4H-carborundum, at 5 gigapascals
functional: MACE-MPA-0 (machine-learned potential)
V/N: 10.3 Å³/atom
measured: SiC (51-layer polytype, R3m) at ambient pressure: volume = 10.34 Å³/atom (diffraction)

1T-platinum ditelluride
functional: rev-vdW-DF2
V/N: 26.3 Å³/atom
measured: volume = 24.43 Å³/atom (diffraction)

Ce2O2S [P-3m1]
functional: DFT-PBE
average DOS within approximately ±0.2 eV of the Fermi level: 1.809 states/eV per atom
spin polarization around the Fermi energy: 97.86 %
largest local magnetic moment (spin contribution): 0.881 μB

BiInCo2 [P2_1], at 4 gigapascals
functional: DFT (r2SCAN)
remark: doubtful
average DOS within approximately ±0.2 eV of the Fermi level: 0.609 states/eV per atom

VNbZnCdO7 [P1], biaxially strained by -2% in the (001) plane
functional: r2SCAN+rVV10
effective mass of electrons: 2.04 m_e

CoAgRuTa [Pmmm]
functional: PET-OMat-S (machine-learned potential)
remark: without LO-TO splitting
highest phonon wavenumber at q = 0 (without LO–TO splitting): 243 cm-1

PdMoGe [P4/nmm]
functional: MACE-MPA-0 (machine-learned potential)
V/N: 15.8 Å³/atom

In3GaP4 [I422], at 0.5 GPa
functional: DFT (r2SCAN)
a: 6.868 angstrom
lattice parameter c: 6.830 angstrom
mass per unit volume: 5.547 g/cc
average nearest-neighbor distance ⟨dNN⟩: 2.705 angstrom
mean distance between the phosphorus site and the 2 closest atoms: 2.605 angstrom